First-principles data

At the MN12-SX level, TiIrCoAl in #216 shows a calculated energy band gap of 0.0 eV.
According to GAM, YIr4In in F-43m (on the lattice of YNi4In) has a near-Fermi-level density of states (DOS, window half-width ≈ 0.2 eV) of 0.822 states/eV per atom.
At the PET-OMat-S+D3(BJ) (machine-learned potential) level, Ba2Sr2AsSe2I in P2/m shows a G_H of 20.09 GPa, a Young's modulus (Voigt–Reuss–Hill average) of 50.57 GPa, a maximum zone-centre vibrational frequency of the computational cell of 151.9 cm⁻¹, an E_mix (ref. Ba4AsSe2I and Sr4AsSe2I, both P2/m) of 25.14 meV atom⁻¹, a polycrystalline Poisson's ratio ν (Hill average) of 0.258 and a longitudinal acoustic velocity (polycrystalline average) of 3.601 km s⁻¹.
At the hybrid DFT (HSE06) level, IrNi2Ge4 in #166 (remark: without LO-TO splitting) shows a maximum zone-center phonon frequency (no LO-TO splitting) of 255 cm⁻¹.
At the DFT (r2SCAN) level, Nb4CN3 in #164 shows a room-temperature resistivity of 28 μΩ·cm.
According to DFT (LDA), VGeSi in #107 (remark: without LO-TO splitting) has a maximum zone-center phonon frequency (no LO-TO splitting) of 342 cm⁻¹.
According to r2SCANh, MgCdZn3S5 in #160 (+2% uniaxial strain along [1-100], other dimensions held) has a calculated smallest valence-to-conduction band gap at the same k-point of 2.830 eV.
When unstrained Cu2ZnGeTe4 (I-42m) is measured, c = 11.848 Å (reported as stannite, Cu/Zn disorder likely, X-ray diffraction). When unstrained Cu2ZnGeTe4 (stannite, I-42m) is measured, the density is 6.067 g/cm³ (300 K, X-ray). At the DFT (r2SCAN) level, Cu2ZnGeTe4 in I-42m (-0.75% uniaxial strain along [100]) shows a lattice constant c of 12.02 Å, a density of 5.931 g cm⁻³, a ⟨d_NN⟩ of 2.578 Å, a shortest Cu–neighbor distance in the first coordination shell of 2.552 Å, a longest Cu–neighbour distance in the first coordination sphere of 2.553 Å and an average lateral strain of 0.265 %.
At the DFT-PBEsol level, ReFe2Ni in #123 (at 2.5 GPa) (remark: doubtful: it relaxed to a cell whose proportions differ from the given one's by over 8%) shows a calculated energy band gap of 0.0 eV.
According to DFT (r2SCAN), Mg6AuZn in I4/mmm has a ΔH_f of -0.2 eV per atom.
At the DFT (r2SCAN) level, GaAl2N3 in #119 shows a unit-cell edge length a of 3.124 Å, a lattice constant c of 13.21 Å, a density of 4.269 g cm⁻³, a ⟨d_NN⟩ of 1.900 Å, a shortest Ga–neighbor distance in the first coordination shell of 1.948 Å and a longest Ga–neighbour distance in the first coordination sphere of 1.948 Å.
Measurements on ZrGeO4 (I41/a) find a bulk modulus of 238 GPa (high-pressure angle-dispersive powder X-ray diffraction). At the PET-OMat-S+D3(BJ) (machine-learned potential) level, ZrGeO4 in #119 shows a bulk elastic modulus of 174 GPa.
At the DFT (r2SCAN) level, Ta2HfC2Si in #107 (remark: without LO-TO splitting) shows a maximum zone-center phonon frequency (no LO-TO splitting) of 628 cm⁻¹.
At the DFT (r2SCAN) level, Al2Sn2Se3S in #42 (-4.5% uniaxial strain along [010]) shows a near-Fermi-level density of states (DOS, window half-width ≈ 0.2 eV) of 0.226 states/eV per atom, a ΔE vs. the undeformed cell of 5.632 meV atom⁻¹ and a σ (uniaxial, tension positive) of -1.789 GPa.
At the DFT (r2SCAN) level, AgCuZnSiS4 in I-4 shows a ΔH_f of -0.6 eV per atom.
At the PBEsol+DMFT level, Mo2Co3Cu in R-3m shows a largest persistent d-electron local moment in the paramagnet of 0.428 μ_B, a maximum instantaneous local moment of a d shell of 1.802 μ_B and a m*/m_band of 1.548.